Simulation summary

formula & symmetry & case & method & remark & result & measured \\
\hline
Mg2 Pd1 Pt1 & No. 12 & (010) facet, 4.5 Å thick film & DFT-PBE & - & mean distance to the nearest neighbour 2.680 Å; distance between the film's outermost nuclei 3.270 Å; shortest distance between two atoms 2.638 Å & - \\
γ-germanium nitride & No. 227 & C substituting for N (C_N), x_C = 6.25% & revPBE+D3(BJ) & - & computed widest gap near the Fermi level 1.167 eV; computed gap between filled and empty levels 0.000 eV & - \\
K2 Na1 Nb3 O9 & No. 156 & - & DFT-PBEsol & doubtful: it includes the strain energy of another functional's geometry & energy of mixing from KNbO3 and NaNbO3 in the R3m structure 1.251 meV/atom & - \\
Mg4CdS5 & R3m & - & MACE-MPA-0 (machine-learned potential) & - & bulk modulus 55 GPa & - \\
Al1 As1 B2 Ga3 Sb5 & No. 8 & - & RPBE & doubtful: it includes the strain energy of another functional's geometry & energy of mixing from Ga3Al3AsSb5 and Ga3B3AsSb5 in the P1 structure 31.32 meV/atom & - \\
Na4SiGeSO5 & Cm & - & PBEsol0 & - & computed band gap 4.88 eV & - \\
ordered CdSe0.8Te0.2 & No. 119 & - & DFT-PBE & - & lowest optical phonon at the zone centre (negative if imaginary) 29.44 cm⁻¹ & - \\
arsenopyrite (iron arsenic sulfide) & - & - & DFT-PBEsol & - & volume 13.9 Å³/atom & volume = 14.62 Å³/atom (diffraction) \\
CdBr2 (cadmium bromide) & - & 2D sheet & hybrid DFT (HSE06) & - & ionization energy 8.09 eV & - \\
LiHg3 & P63/mmc & neutral H interstitial, under +1.2% of biaxial strain in the (0001) plane, 24-atom cell, Hg-rich & PET-MAD-S 1.6 (machine-learned potential) & - & defect formation energy 1.37 eV & - \\
zinc-blende aluminum arsenide & - & (110) facet, 10.0 Å thick film & HSEsol & - & computed band gap 1.43 eV & bulk AlAs (zincblende, F-43m): band gap = 2.13 eV (300 K, indirect) \\
Lu1 Nb1 O8 Sc1 Ta1 & No. 3 & - & AM05 & - & mean electron mass 2.88 m_e & - \\
Co2 Ir1 & No. 164 & - & DFT-PBE & not the ground state & density of states within about 0.4 eV of the Fermi level 1.311 states/eV per atom; spin polarisation near the Fermi level -23.48 %; largest spin moment on one atom 1.631 μB & - \\
SiO2 (silica) & No. 20 & neutral interstitial F atom (F_i), simulation box of 36 atoms & DFT (LDA) & - & computed widest gap near the Fermi level 5.222 eV; computed gap between filled and empty levels 0.159 eV & undoped SiO2 (phase not stated): band gap = 9.0 eV (indirect) \\
MnP-type nickel monosilicide & No. 62 & - & PW91 & - & density of states at the Fermi level 0.261 states/eV per atom & - \\
CrSi2-type tantalum digermanide & - & (0001) facet, 9.0 Å thick film & DFT-PBEsol & - & mean distance to the nearest neighbour 2.613 Å; distance between the film's outermost nuclei 7.099 Å; shortest distance between two atoms 2.556 Å & - \\